{"compound": "SrZn2As2", "space_group": "P-3m1", "method": "r²SCAN", "mean atomic volume [Å³/atom]": 22}
{"compound": "W2O2Se5", "space_group": "C2/c", "method": "r2SCAN+rVV10", "mean atomic volume [Å³/atom]": 22}
{"compound": "La(OH)2Cl", "space_group": "P21/m", "method": "r²SCAN", "mean atomic volume [Å³/atom]": 13}
{"compound": "ZnInAlSe4", "space_group": "R3m", "method": "r2SCAN+rVV10", "mean atomic volume [Å³/atom]": 25}
{"compound": "Rh3Ga3Ge4", "space_group": "Im-3m", "method": "r²SCAN", "mean atomic volume [Å³/atom]": 16}
{"compound": "NaWO3", "space_group": "Pm-3m", "method": "r²SCAN", "mean atomic volume [Å³/atom]": 12, "lab value": "volume 11.50 Å³/atom (diffraction)"}
{"compound": "rubidium aluminum molybdate (RbAlMo2O8)", "space_group": "P-3", "method": "r²SCAN", "mean atomic volume [Å³/atom]": 16}
{"compound": "TaReO6", "space_group": "P21", "method": "r2SCAN+rVV10", "mean atomic volume [Å³/atom]": 13}